DFT results

Within WC, MgCd5SSe5 [R3, rhombohedral] is found to have a volume of 27.1 Å³/atom. La3MgN [Pm-3m, cubic] was studied in PBEsol+SOC, where its volume equals 26.5 Å³/atom. CdLa2Si [Pmmm, orthorhombic] was studied in MACE-MPA-0 (machine-learned potential) (remark: doubtful: it relaxed to a cell whose proportions differ from the given one's by over 8%), where its volume equals 27.9 Å³/atom. Within r2SCAN, Ga2GeS [I-42d, tetragonal] is found to have a volume of 22.1 Å³/atom. Pt3Se4S2 [C2/m, monoclinic] was studied in optB88-vdW, where its volume equals 21.4 Å³/atom. infinite-layer SrCuO2 [P4/mmm] (-1.6% biaxial strain in the (001) plane) was studied in optPBE-vdW, where its volume equals 13.4 Å³/atom. AlRuMg [Pmmm, orthorhombic] was studied in LDA, where its volume equals 17.6 Å³/atom. NiLa2O2 [I4/mmm, tetragonal] was studied in PET-OMat-S (machine-learned potential), where its volume equals 20.8 Å³/atom. In the lab, CuPd (Pm-3m) shows a volume of 13.34 Å³/atom (diffraction). B2 CuPd [Pm-3m] was studied in r2SCAN, where its volume equals 13.3 Å³/atom. Within PET-MAD-S 1.6 (machine-learned potential), Hg5S3Se2 [R3m, rhombohedral] is found to have a volume of 27.6 Å³/atom. SnPb2Mg2S5 [R3m, rhombohedral] (uniaxial strain ∥ [0001]: +1.2%) was studied in MACE-MPA-0 (machine-learned potential), where its volume equals 23.0 Å³/atom. Within HSE06+D3(BJ), As4Se5 [P21/m] is found to have a volume of 25.7 Å³/atom. Zn2Mg2S3Te [R3m, rhombohedral] (under biaxial strain of +0.75% in the (0001) plane) was studied in r2SCAN, where its volume equals 23.7 Å³/atom. Within r2SCAN, Rb2I2Br3Cl [R3m, rhombohedral] is found to have a volume of 37.2 Å³/atom. KLiBe2P2 [C2/m] was studied in r2SCAN, where its volume equals 17.2 Å³/atom. CoLuH6 [R-3m, rhombohedral] was studied in PBEsol, where its volume equals 6.7 Å³/atom.